* BaSrMo2O6 (P4/mmm): GGA-PBE DOS within ~0.4 eV of E_F 0.382 states/eV per atom
* Pb2NbTaS4 (P-6m2), superlattice with a 1 + 1 repeat: GGA-PBEsol DOS within ~0.4 eV of E_F 0.328 states/eV per atom
* PdPt3Si4 (Pm): GGA-PBEsol DOS within ~0.4 eV of E_F 0.245 states/eV per atom
* Zr2SSeTe2 (P3m1): PBE+D3(BJ) DOS within ~0.4 eV of E_F 0.263 states/eV per atom
* Tl2Sr (P63/mmc): LAK DOS within ~0.4 eV of E_F 0.221 states/eV per atom
* C15 Al2Ca (Fd-3m): GGA-PBEsol DOS within ~0.4 eV of E_F 0.485 states/eV per atom
* ZnCdPdTi (Pmm2): GGA-PBE (remark: doubtful: the average over energy may be far from the value at the Fermi level itself, and can even change the other way) DOS within ~0.4 eV of E_F 0.756 states/eV per atom
* L12 PtFe3: rSCAN DOS within ~0.4 eV of E_F 0.864 states/eV per atom, spin polarization ratio near the Fermi energy -70.27 %, max. atomic spin moment m_s 2.946 μB [expt.: ordered moment 2.7 μB (for Fe)]
* ReW3 (P42/mmc): optB86b-vdW DOS within ~0.4 eV of E_F 0.701 states/eV per atom
* AlCo2W (P4/mmm): GGA-PBE DOS within ~0.4 eV of E_F 1.043 states/eV per atom
* Al2CuCo (P21): LAK DOS within ~0.4 eV of E_F 0.314 states/eV per atom
* Co2GeSi (P21/m): GGA-PBE DOS within ~0.4 eV of E_F 0.598 states/eV per atom, spin polarization ratio near the Fermi energy -13.42 %, max. atomic spin moment m_s 0.384 μB
* RuNiSi4 (P4/mmm), superlattice with a 1 + 1 repeat: DFT-LDA DOS within ~0.4 eV of E_F 0.350 states/eV per atom
* ThZn2 (P6/mmm): r²SCAN DOS within ~0.4 eV of E_F 0.893 states/eV per atom
* Mg3In3Si2 (Pm): r2SCAN+D3(BJ) DOS within ~0.4 eV of E_F 0.333 states/eV per atom
* HfZrN2 (C2/m): optB86b-vdW DOS within ~0.4 eV of E_F 0.320 states/eV per atom
* Sn4CuAu3 (P2/m): r2SCAN+rVV10 DOS within ~0.4 eV of E_F 0.333 states/eV per atom
* FeCrCN (P3m1), superlattice with a 1 + 1 repeat: r²SCAN DOS within ~0.4 eV of E_F 0.721 states/eV per atom, spin polarization ratio near the Fermi energy 14.65 %, max. atomic spin moment m_s 2.052 μB
* Cu3Ni2Co (P3m1): r²SCAN DOS within ~0.4 eV of E_F 0.744 states/eV per atom, spin polarization ratio near the Fermi energy -52.33 %, max. atomic spin moment m_s 1.920 μB
* Ti2Ta2Si3Ge (Pm): GGA-PBE DOS within ~0.4 eV of E_F 0.620 states/eV per atom
* PtAu (Cmmm), 3 + 3 superlattice: GGA-PBE DOS within ~0.4 eV of E_F 0.767 states/eV per atom
* Pt2GeSi (Pmc21): DFT-LDA DOS within ~0.4 eV of E_F 0.268 states/eV per atom
* Cu2NiSn (Cmcm): GGA-PBEsol DOS within ~0.4 eV of E_F 0.457 states/eV per atom
* Tl4EuSr (P-6m2), superlattice with a 1 + 1 repeat: PW91+U (remark: doubtful) DOS within ~0.4 eV of E_F 0.280 states/eV per atom, spin polarization ratio near the Fermi energy 11.57 %
* Cu2MgSi (P63/mmc): GGA-PBEsol DOS within ~0.4 eV of E_F 0.204 states/eV per atom
* TiHfSi2 (Pmc21), superlattice with a 3 + 3 repeat: r²SCAN DOS within ~0.4 eV of E_F 0.323 states/eV per atom
* Pt2SrBaAs2 (P-3m1), superlattice with a 1 + 1 repeat: r²SCAN DOS within ~0.4 eV of E_F 0.508 states/eV per atom
* AlVSe4 (P2/m): DFT-LDA DOS within ~0.4 eV of E_F 0.532 states/eV per atom, max. atomic spin moment m_s 0.000 μB, spin polarization ratio near the Fermi energy 15.80 %
* InAlCd2Cu2Mn2 (P4mm), superlattice with a 1 + 1 repeat: DFT-LDA DOS within ~0.4 eV of E_F 0.523 states/eV per atom, spin polarization ratio near the Fermi energy -22.71 %, max. atomic spin moment m_s 2.967 μB
* Sn4Cu2AuPd (P2/m), superlattice with a 1 + 1 repeat: r²SCAN DOS within ~0.4 eV of E_F 0.360 states/eV per atom
* NiFeB2 (Amm2): SCAN DOS within ~0.4 eV of E_F 0.286 states/eV per atom, spin polarization ratio near the Fermi energy 14.52 %, max. atomic spin moment m_s 1.428 μB
* Ga4PAsBiSb (Cm), 1 + 1 superlattice: GGA-PBEsol DOS within ~0.4 eV of E_F 0.094 states/eV per atom